Within PET-OMat-S (machine-learned potential), Pt2Co3Fe4 (#44) is found to have a cell volume per atom of 12.5 Å3/atom. Within GGA-PBEsol, H8P2ClF (#216) is found to have a cell volume per atom of 10.5 Å3/atom. Experimentally, unstrained PbS (Fm-3m) has a volume of 26.15 Å³/atom (diffraction). Within r2SCAN meta-GGA, PbS (#38) (biaxially strained by +1% in the (001) plane) is found to have a cell volume per atom of 31.1 Å3/atom. In experiments on unstrained MnNaO2 (C2/m), the volume is 10.70 Å³/atom (diffraction). MnNaO2 (#13) (-1.5% axial strain in the [001] direction) was studied in PET-OMat-S (machine-learned potential), where its cell volume per atom equals 11.3 Å3/atom. Within GGA-PBEsol, SnLa2MgO6 (#148) is found to have a cell volume per atom of 12.8 Å3/atom. Experiment gives unstrained V5Ge3 (P63/mcm) a volume of 14.23 Å³/atom (diffraction). V5Ge3 (#193) (-1% axial strain in the [1-100] direction) was studied in r2SCAN meta-GGA (remark: doubtful), where its cell volume per atom equals 14.0 Å3/atom. Within PET-MAD-S 1.6 (machine-learned potential), SnAg2GeSi2P6 (#1) (ordered P1 structure with 43% unlike-atom pairs) is found to have a cell volume per atom of 21.0 Å3/atom. Within GGA-PBEsol, Ca2Rh3Zn (R-3m) (+2% uniaxial strain along [0001]) is found to have a cell volume per atom of 17.5 Å3/atom. Be4KAs2P (#12) was studied in HSE06 hybrid DFT, where its cell volume per atom equals 16.6 Å3/atom. Pt4FeMn3 (#123) was studied in GGA-PBEsol (remark: not the ground state), where its cell volume per atom equals 14.1 Å3/atom. Pt3RuZr2Si4 (#115) (pressure: 15 GPa) was studied in r2SCAN meta-GGA, where its cell volume per atom equals 15.0 Å3/atom. Ga2Al6N6AsP (Cm) (+2% uniaxial strain along [100]) was studied in MACE-MPA-0 (machine-learned potential), where its cell volume per atom equals 13.3 Å3/atom. Within MACE-MPA-0 (machine-learned potential), Co3CuNi4 (Cm) (+1.5% biaxial strain in the (001) plane) is found to have a cell volume per atom of 11.3 Å3/atom. Within vdW-DF-cx, Tl2ScYTe4 (#10) is found to have a cell volume per atom of 32.5 Å3/atom. Within rev-vdW-DF2, HfZr2Se6 (P-31c) (+2% biaxial strain in the (0001) plane) is found to have a cell volume per atom of 25.8 Å3/atom. As measured, NbO (Pm-3m) has a volume of 12.44 Å³/atom (diffraction). NbO (#221) was studied in AM05, where its cell volume per atom equals 12.3 Å3/atom.